How well do first-principles methods describe CdC6H9N9·3H2O (Cc)?

Volume: calculated: r²SCAN+rVV10 8.8 Å³/atom | expt.: 9.57 Å³/atom (296 K, diffraction)